Task: estimate the vdW-DF2 result for orthorhombic ZnSiN2 in Pna21.
Answer: lattice parameter a 5.353 angstrom, unit-cell parameter b 6.409 angstrom and unit-cell edge length c 5.147 angstrom
Experiment gives ZnSiN2 (Pna21) a = 5.246, b = 6.28, c = 5.022 Å (powder XRD, on the paper's own axes).

Task: estimate the rVV10 result for C40 NbSi2 in P6222.
Answer: lattice parameter a 4.839 angstrom and unit-cell edge length c 6.636 angstrom
Measurements on it find a = 4.785, c = 6.576 Å (CrSi2 type (C40), X-ray diffraction).

Task: estimate the optB88-vdW result for spinel MnFe₂O₄ in Fd3̄m.
Answer: lattice parameter a 8.417 angstrom
Experimentally, it has a = 8.507 Å (partly inverse spinel, inversion parameter 0.10).

Task: estimate the rev-vdW-DF2 result for Cs₂MgGe₃Se₈ in P2₁2₁2₁.
Answer: lattice parameter a 7.681 angstrom, unit-cell parameter b 12.568 angstrom and unit-cell edge length c 17.928 angstrom
When it is measured, a = 7.663, b = 12.724, c = 17.772 Å (293 K, diffraction, on the paper's own axes).